## ZnS (P3m1), -1.2% biaxial strain in the (0001) plane
DFT (r2SCAN) results
volume: 19 Å³ per atom
lab value: unstrained ZnS (16-layer polytype, P63mc): volume 19.78 Å³/atom (diffraction)

## rhombohedral ordered K$_{0.8}$Na$_{0.2}$Cl (R$\bar{3}$m, No. 166), +1.2% biaxial strain in the (0001) plane
DFT-PBE results
energy difference ΔE with respect to the unstrained lattice: 0.707 meV/atom
mean biaxial stress (tension positive): 0.322 GPa

## t-HfO$_2$, +4.5% shear strain between [001] and [100]
DFT-PBEsol results
average electronic part of the relative permittivity: 5.117
lab value: unstrained HfO2 (phase not stated): electronic permittivity 4 (refractive index squared)

## orthorhombic ordered Al$_{0.25}$Ga$_{0.75}$N (Pmm2, No. 25)
HSE06@PBE results
theoretical direct band gap: 2.636 eV
lab value: Al0.25Ga0.75N (alloy, P63mc): band gap 3.95 eV (film, 106 nm, 300 K, spectroscopic ellipsometry)

## L12 Ag$_3$In, +1.6% biaxial strain in the (111) plane
PET-OMAD-S (machine-learned potential) results
energy difference ΔE with respect to the unstrained lattice: 3.650 meV/atom
mean biaxial stress (tension positive): 2.036 GPa

## orthorhombic Mg$_3$FeB$_8$ (Cmmm, No. 65), +1.5% biaxial strain in the (001) plane, other dimensions held
DFT-PBE results
electronic density of states near the Fermi level (within about 0.4 eV): 0.323 states/eV per atom
spin polarisation of the electronic states near the Fermi level: -6.61 %
maximum site-projected spin moment: 1.893 μB
energy difference ΔE with respect to the unstrained lattice: 4.453 meV/atom
mean biaxial stress (tension positive): 5.118 GPa

## hexagonal LuCuSn (P6$_3$mc, No. 186), +1.6% biaxial strain in the (10-10) plane
PET-OMAD-S (machine-learned potential) results
energy difference ΔE with respect to the unstrained lattice: 4.250 meV/atom
mean biaxial stress (tension positive): 2.077 GPa

## monoclinic Ti$_3$PdSi$_4$ (Pm, No. 6), +2% biaxial strain in the (001) plane
PBEsol+SOC results
electronic density of states near the Fermi level (within about 0.2 eV): 0.675 states/eV per atom

## Fe2CoNi (Pmmm), +2% biaxial strain in the (100) plane
DFT-PBE results
electronic density of states near the Fermi level (within about 0.2 eV): 1.012 states/eV per atom
average Fermi velocity: 2.959 10⁵ m/s
spin polarisation of the electronic states near the Fermi level: -53.54 %
maximum site-projected spin moment: 2.583 μB

## BaCaTi2O6 (Pm)
DFT-PBE results
remark: doubtful: it includes the strain energy of another functional's geometry
formation enthalpy: -3.0 eV/atom

## trigonal Zn$_3$S$_2$Se (P3m1, No. 156)
PET-OMAD-S (machine-learned potential) results
lowest optical phonon frequency at Γ (imaginary shown as negative): 51.88 cm^-1

## orthorhombic Gd$_3$Au$_2$HgGa$_8$ (Immm, No. 71)
PBE+U results
net magnetic moment μ: 1.6 Bohr magnetons per atom

## villiaumite (NaF)
DFT (LDA) results
ν$_{VRH}$: 0.249
longitudinal wave velocity of the polycrystalline aggregate: 6.067 km s⁻¹
aggregate shear-wave velocity V$_S$: 3.507 km s⁻¹
elastic-constant Debye temperature T$_D$: 512.6 K
lab value: Poisson's ratio 0.24, longitudinal speed of sound 5.66 km/s (rock salt, polycrystal), transverse speed of sound 3.33 km/s (isotropic speed), Debye temperature 492 K (NaCl structure, 298 K, from elastic constants)

## CsCl-type AgGd
DFT-PBE results
remark: doubtful
electronic density of states near the Fermi level (within about 0.2 eV): 1.021 states/eV per atom
spin polarisation of the electronic states near the Fermi level: 26.94 %

## anti-PbCl2-type Rb$_2$S
DFT (r2SCAN) results
remark: doubtful: it includes the strain energy of another functional's geometry
ΔE relative to Fm$\bar{3}$m: 13.42 meV/atom

## RhCu2Al6 (C2/m), -1% uniaxial strain along [100]
DFT-PBE results
energy difference ΔE with respect to the unstrained lattice: 0.670 meV/atom
uniaxial stress (tension positive): -1.300 GPa

## trigonal ordered Cd$_{0.5}$Zn$_{0.5}$Se$_{0.5}$Te$_{0.5}$ (P3m1, No. 156), +3% biaxial strain in the (10-10) plane
hybrid DFT (HSE06) results
theoretical band gap E$_g$: 1.2 eV

## CdI2-type HfS$_2$, -2.4% biaxial strain in the (0001) plane
DFT (LDA) results
volume: 20 Å³ per atom

## tetragonal InAl$_2$PAs$_2$ (I$\bar{4}$m2, No. 119), at 1 GPa
PW91 results
directional harmonic mean hole mass ⟨1/m$_h$*⟩⁻¹: 0.196 mₑ

## tetragonal ordered Sn$_{0.5}$Ge$_{0.5}$O (P4/nmm, No. 129), +3% biaxial strain in the (001) plane
r2SCAN+rVV10 results
remark: without LO-TO splitting
maximum zone-center phonon frequency (no LO-TO splitting): 526 cm^-1

## RuCoNi (I4mm)
DFT (r2SCAN) results
electronic density of states near the Fermi level (within about 0.2 eV): 1.091 states/eV per atom
average Fermi velocity: 3.470 10⁵ m/s
spin polarisation of the electronic states near the Fermi level: -13.49 %
maximum site-projected spin moment: 1.811 μB

## monoclinic ScAlTa$_2$O$_8$ (P2, No. 3)
DFT-PBEsol results
directional harmonic mean hole mass ⟨1/m$_h$*⟩⁻¹: 1.908 mₑ

## trigonal SnGe$_2$SeTe$_2$ (P3m1, No. 156), -0.75% biaxial strain in the (0001) plane
DFT-PBEsol results
length of lattice vector a: 4.140 angstrom
unit cell dimension c: 10.51 angstrom
density: 6.370 g/cc
mean NN distance: 2.831 angstrom
minimum first-shell distance around Te: 2.830 angstrom
longest Te bond length in the first coordination shell: 3.092 angstrom

## Ga2BiSb3Te9, sheet
DFT (LDA) results
formation enthalpy: -0.1 eV/atom